DFT results

compound & space group & system & theory & remark & result & experimental value \\
\hline
gadolinium scandium sulfide GdScS$_{3}$ & #62 & on the r2SCAN structure & PBE0 & - & computed smallest direct gap 3.60 eV & band gap 2.1 eV (optical band gap) \\
Ba$_{6}$SbB$_{3}$S$_{12}$ & #14 & - & GGA-PBE & - & cell parameter along the b axis 21.258 Å & - \\
α-InCl & P213 & on the r2SCAN+rVV10 structure & G0W0 from r²SCAN, plus r²SCAN's shift by spin-orbit coupling & - & computed energy gap 3.21 eV & - \\
Ba3Sr2Ti5O15 & C2/m & - & r²SCANh & - & V/N 12.3 Å^3/atom & - \\
D022 TiAl3 & I4/mmm & - & r²SCAN0 & - & cell length a 3.798 Å; lattice constant c 8.573 Å & a = 3.846, c = 8.607 Å \\
diamond cubic Si & #227 & - & BEEF-vdW & - & elastic stiffness coefficient c$_{33}$ 157 GPa; elastic stiffness coefficient c$_{44}$ 77.8 GPa; elastic stiffness coefficient c$_{66}$ 77.8 GPa & C33 165.7 GPa (single crystal, literature standard; sample axes, axes 1 and 2 not cube axes), C44 79.6 GPa (diamond, single crystal, pure) \\
MnSiO$_{3}$ clinopyroxene & - & - & PBE+D3 & D3 may have made this false & isotropic shear modulus 40.3 GPa; polycrystalline elastic modulus E 104 GPa; isotropic Poisson's ratio 0.290; elastic stiffness coefficient c$_{11}$ 128 GPa; elastic stiffness coefficient c$_{12}$ 53.6 GPa; elastic stiffness coefficient c$_{13}$ 57.8 GPa & - \\
potassium niobium oxide KNbO$_{3}$ & #221 & - & HSEsol & - & computed energy gap 2.85 eV & - \\
hexagonal La$_{2}$O$_{2}$S & - & - & LDA & - & V/N 18.8 Å^3/atom & volume 19.70 Å³/atom (diffraction) \\
Ba(IO$_{3}$)$_{2}$·H$_{2}$O & #15 & - & vdW-DF-cx & - & V/N 14.6 Å^3/atom & volume 14.91 Å³/atom (diffraction) \\
fcc Ca & #225 & - & rVV10 & - & longitudinal sound velocity 4.13 km/s; shear-wave speed 2.13 km/s; θ$_{D}$ 203 K & longitudinal speed of sound 4180 m/s (α (Cu type, fcc)), transverse speed of sound 2210 m/s, or 2.21 km/s (α (Cu type, fcc)), Debye temperature 220 K (calorimetric) \\
γ-Ni$_{31}$Si$_{12}$ & - & - & GGA-PBE & - & ΔH$_{f}$ -0.49 eV atom⁻¹ & formation enthalpy -1850 kJ/mol, or -0.4459 eV/atom \\
mercury chromium sulfide HgCr$_{2}$S$_{4}$ & #227 & - & AM05 & - & cell length a 10.178 Å & a = 10.206 Å (spinel) \\
L12 AlZr$_{3}$ & - & - & BLYP & - & elastic stiffness coefficient c$_{33}$ 136 GPa; elastic stiffness coefficient c$_{44}$ 61.7 GPa; elastic stiffness coefficient c$_{66}$ 61.7 GPa & - \\
Ca$_{4}$GdO$_{10}$B$_{3}$ & #8 & - & PBE+D3 & - & V/N 12.5 Å^3/atom & volume 12.49 Å³/atom (diffraction) \\
C14 Laves phase Cr$_{2}$Ti & - & - & SCAN & - & spin magnetic moment of Ti 0.00 Bohr magnetons; spin magnetic moment of Cr 0.00 Bohr magnetons & - \\
α′-Ga$_{2}$S$_{3}$ & #9 & - & revPBE & - & cell length a 11.663 Å; cell parameter along the b axis 6.658 Å; lattice constant c 7.194 Å; lattice angle β 121.12 ° & a = 11.127, b = 6.412, c = 7.038 Å (monoclinic alpha'-Ga2S3, 300 K, powder XRD, on the paper's own axes) \\
rock-salt UO & - & - & HSE & - & computed energy gap 0.00 eV & - \\
vanadium germanide V$_{5}$Ge$_{3}$ & #140 & - & PBE0 & in its own antiferromagnetic order & magnetic moment 0.00 Bohr magnetons per atom & - \\
marcasite-type CrSb$_{2}$ & - & - & vdW-DF2 & - & ΔH$_{f}$ 0.15 eV atom⁻¹ & - \\
FeGa$_{3}$ intermetallic & #136 & - & AM05 & - & computed smallest direct gap 0.60 eV & - \\
ruthenium titanium germanide Ru$_{2}$TiGe & #225 & - & revPBE+D3 & - & cell length a 5.987 Å & a = 6.034 Å (polycrystal, 300 K, powder X-ray diffraction) \\
MnP-type PtGe & Pnma & - & GGA-PBEsol & - & V/N 16.2 Å^3/atom & volume 16.14 Å³/atom (diffraction) \\
antifluorite Na$_{2}$Te & - & on the r2SCAN+rVV10 structure & B3LYP & - & computed smallest direct gap 3.37 eV & - \\